Computed values

## NiCu₅ [Cmmm, orthorhombic]
r²SCAN results
density of states within about 0.2 eV of the Fermi energy: 0.362 states/eV per atom

## Li₂MnSiO₄ [Pmn2₁, orthorhombic]
r²SCAN results
maximum spin magnetic moment on a single atom: 4.500 Bohr magnetons

## CmS2 [P21/m]
HISS results
computed VBM–CBM gap: 0.00 eV

## NaHSe [P21/m]
r²SCAN results
cell volume per atom: 19.3 Å³ per atom

## LiRuS3 [R-3]
r²SCAN results
formation energy: -0.55 eV atom⁻¹

## ZnGa2SnO6 [R3], +3% uniaxial strain along [11-20], other dimensions held
GGA-PBEsol results
computed VBM–CBM gap: 1.48 eV

## Ru₃Co₂Ga₅ [R3̄m, rhombohedral], at the lattice parameters of Ru₃Co₂Al₅
PBEsol+DMFT results
computed VBM–CBM gap: 0.00 eV

## La₂Pd₃CuGa₄ [P4̄m2, tetragonal], under uniaxial strain of -2.4% in the [100] direction, other dimensions fixed
PET-OMAD-S (machine-learned potential) results
total energy per atom referenced to zero strain: 3.828 meV atom⁻¹
uniaxial tensile stress (negative in compression): -2.765 GPa

## InGaAl2O6 [Cm]
GGA-PBEsol results
me*: 0.28 m0

## La₂Zn₅Al₃ [P4̄m2, tetragonal], pressurized to 1.5 GPa
r²SCAN results
unit-cell edge length a: 4.318 Å
unit-cell edge length c: 10.48 Å
calculated density: 5.828 g cm⁻³
average nearest-neighbour interatomic distance: 2.673 Å
minimum distance from La to its nearest neighbors: 3.280 Å
longest La bond length in the first coordination shell: 3.446 Å

## K₂O [R3̄m, rhombohedral]
HSE results
computed VBM–CBM gap: 1.72 eV

## hexagonal diamond Si, (112̄0)-plane biaxial strain: -3.6%, cell clamped out of plane
HSE results
computed VBM–CBM gap: 0.28 eV
lab value: unstrained Si (4-layer polytype, P63/mmc): band gap 1.2 eV (optical transmission)

## Cd₃Al₂P₄ [C2/c, monoclinic]
PET-OMat-S (machine-learned potential) results
minimum optical phonon frequency ω_min at the Γ point (imaginary modes negative): 43.90 cm⁻¹

## Mg₂HfTiIr₂Zn₂ [P4̄m2, tetragonal]
SevenNet-0 (machine-learned potential) results
formation energy: -0.51 eV atom⁻¹

## PbZrN₂ [I4̄2d, tetragonal]
r²SCAN results
me*: 0.48 m0

## YAgSn [P6₃mc, hexagonal], +2.4% biaxial strain parallel to (0001)
BLYP results
computed VBM–CBM gap: 0.00 eV

## Li₂CaZrAs₄ [P4mm, tetragonal], +1.5% biaxial strain parallel to (110)
DFT-LDA results
density of states within about 0.2 eV of the Fermi energy: 0.337 states/eV per atom

## Fe₅PdNi₆ [Cmmm, orthorhombic]
MACE-MPA-0 (machine-learned potential) results
bulk modulus B0: 183 GPa

## CoPt₂Pd [P4/mmm, tetragonal], at the lattice parameters of CoPt₂Ni
WC results
density of states within about 0.2 eV of the Fermi energy: 1.147 states/eV per atom
Fermi velocity averaged over the Fermi surface: 3.734 10⁵ m/s
spin polarization ratio near the Fermi energy: -11.03 %
maximum spin magnetic moment on a single atom: 1.835 Bohr magnetons
orbital moment of the most magnetic element: 0.049 Bohr magnetons

## CaSiSeO₆ [P312, trigonal]
GGA-PBEsol results
single-crystal elastic constant C33: 165.0 GPa
single-crystal elastic constant C44: 53.95 GPa
νH: 0.265
longitudinal wave velocity of the polycrystalline aggregate: 7.580 km/s
polycrystalline shear wave velocity: 4.286 km/s
Debye temperature ΘD from the average sound velocity: 637.1 K

## In₃Al₂As₅ [R3m, rhombohedral]
WC results
computed VBM–CBM gap: 0.24 eV

## Ba₅BiPO₂ [Cm, monoclinic]
r²SCAN results
onset energy of strong light absorption (abs. coeff. 10/μm): 2.014 eV
optical reflectance for 589 nm light: 34.72 %
refractive index at 589 nm: 3.735
extinction coefficient κ (λ = 589 nm): 0.682
refractive index at 193 nm: 1.328
extinction coefficient κ (λ = 193 nm): 1.263

## Cr₃PtAu₄ [P2/m, monoclinic], uniaxially strained by -1.2% along [100]
GGA-PBEsol results
longest Pt bond length in the first coordination shell: 2.836 Å
average Poisson strain: 0.487 %

## Ag₁₂Sn₃Au [Fmm2, orthorhombic]
HSE results
remark: doubtful: the average over energy may be far from the value at the Fermi level itself, and can even change the other way
density of states within about 0.4 eV of the Fermi energy: 0.253 states/eV per atom